Crystal & Space group & Case & experiment & Method & Result \\
\hline
Cd4Hg2SeSTe4 & C222, no. 21 & +1% (001) biaxial strain & - & hybrid DFT (HSE06) & lattice constant a 6.462 Å; lattice constant b 19.23 Å; lattice constant c 6.314 Å; density 6.231 g/cm³; mean distance to the nearest neighbour 2.725 Å; shortest distance from Se to its first shell of neighbours 2.712 Å \\
In$_{2}$CdTe$_{2}$ & P2$_{1}$/m, No. 11 & - & - & DFT (r2SCAN) & lattice constant a 6.717 Å; lattice constant b 4.301 Å; lattice constant c 10.98 Å; density 6.323 g/cm³; mean distance to the nearest neighbour 2.941 Å; β of the conventional cell 98.44 ° \\
TiCoSi & Pnma, No. 62 & uniaxial strain ε = +1% along [100] & TiCoSi (Pnma): a = 6.1 Å (powder, Guinier X-ray diffraction, on the paper's own axes) & DFT (r2SCAN) & lattice constant a 6.160 Å; lattice constant b 3.683 Å; lattice constant c 6.805 Å; density 5.802 g/cm³; mean distance to the nearest neighbour 2.381 Å; shortest distance from Ti to its first shell of neighbours 2.609 Å \\
V$_{2}$MoAl & P4$_{2}$/mmc, No. 131 & uniaxial strain ε = -1.5% along [110] & - & DFT (r2SCAN) & lattice constant a 4.796 Å; lattice constant c 4.938 Å; density 6.576 g/cm³; mean distance to the nearest neighbour 2.472 Å; shortest distance from Mo to its first shell of neighbours 2.469 Å; longest distance from Mo to its first shell of neighbours 2.991 Å \\